Simulation summary

GFN1-xTB (tight binding) predicts that Co3NiSi8 (R-3m) ((0001) biaxial strain, ε = +2%) has a mean atomic volume of 14 Å^3/atom.

DFT (PBEsol) predicts that ordered In0.5Ga0.5P (P3m1) ((0001) biaxial strain, ε = -1.5%) has a mean atomic volume of 22 Å^3/atom.

DFT (PBE) predicts that Ge3C (P63mc) ((0001) biaxial strain, ε = +0.75%) has a mean atomic volume of 18 Å^3/atom.

DFT (PBEsol) gives ScTaV2Re2 (Imm2) a mean atomic volume of 16 Å^3/atom.

DFT (LDA) gives Fe3CoB2 (Fmm2) ((010) biaxial strain, ε = +0.8%) a mean atomic volume of 8 Å^3/atom.

MACE-MPA-0 (machine-learned potential) gives Fe2Ni (I4/mmm) ((001) biaxial strain, ε = +1.6%) a mean atomic volume of 12 Å^3/atom.

PBE+D3(BJ) gives Cs3BrI2 (C2/m) (at 1.5 GPa) a mean atomic volume of 42 Å^3/atom.

Measurements on unstrained Mn2O3 (Ia-3) find a volume of 10.44 Å³/atom (diffraction). MACE-MPA-0 (machine-learned potential) gives Mn2O3 (Ia-3) (+1.5% uniaxial strain along [001]) a mean atomic volume of 11 Å^3/atom.

WC gives ordered NbW0.5Mo0.5 (Pmm2) (at 12 GPa) a mean atomic volume of 16 Å^3/atom.

DFT (r2SCAN) predicts that TiV2W3N6 (Imm2) (-3% uniaxial strain along [001]) has a mean atomic volume of 9 Å^3/atom.

DFT (PBEsol) gives ordered GaP0.5As0.5 (Ima2) a mean atomic volume of 21 Å^3/atom.

PET-OMAD-S (machine-learned potential) predicts that RuCoGa2 (Fm-3m) has a mean atomic volume of 12 Å^3/atom.

DFT (r2SCAN) predicts that TaRuCoAl (P4mm) has a mean atomic volume of 14 Å^3/atom.

DFT (r2SCAN) gives In2GaAl3N6 (P3m1) (at 10 GPa) a mean atomic volume of 12 Å^3/atom.

DFT (PBE) gives Rh2CoZn5 (P-1) a mean atomic volume of 14 Å^3/atom.

DFT (PBEsol) predicts that Ni3Fe2S2 (R-3m) has a mean atomic volume of 13 Å^3/atom.

PET-OMat-S (machine-learned potential) predicts that AuCu3-type YSn3 (Pm-3m) has a mean atomic volume of 26 Å^3/atom.

In experiments on unstrained SiO2 (P6222), the volume is 13.23 Å³/atom (diffraction). MACE-MPA-0 (machine-learned potential) predicts that silicon(IV) oxide (P6222) ((10-10) biaxial strain, ε = +0.75%) has a mean atomic volume of 14 Å^3/atom.

In the lab, Ti (P63/mmc) shows a volume of 17.66 Å³/atom (diffraction). DFT (PBEsol) predicts that face-centered cubic titanium has a mean atomic volume of 17 Å^3/atom.

DFT (PBEsol) predicts that RbNaO (P4/nmm) has a mean atomic volume of 22 Å^3/atom.

As measured, NbN (Fm-3m) has a volume of 10.57 Å³/atom (diffraction). DFT (PBE) gives delta-niobium(III) nitride a mean atomic volume of 11 Å^3/atom.

When PbTe (Fm-3m) is measured, the volume is 33.90 Å³/atom (diffraction). DFT (LDA) gives rock-salt lead monotelluride a mean atomic volume of 32 Å^3/atom.

rev-vdW-DF2 gives As3AlB2N6 (Amm2) a mean atomic volume of 14 Å^3/atom.

Experiment gives PtHf (Pm-3m) a volume of 16.85 Å³/atom (diffraction). MACE-MPA-0 (machine-learned potential) predicts that B2 PtHf (Pm-3m) has a mean atomic volume of 19 Å^3/atom.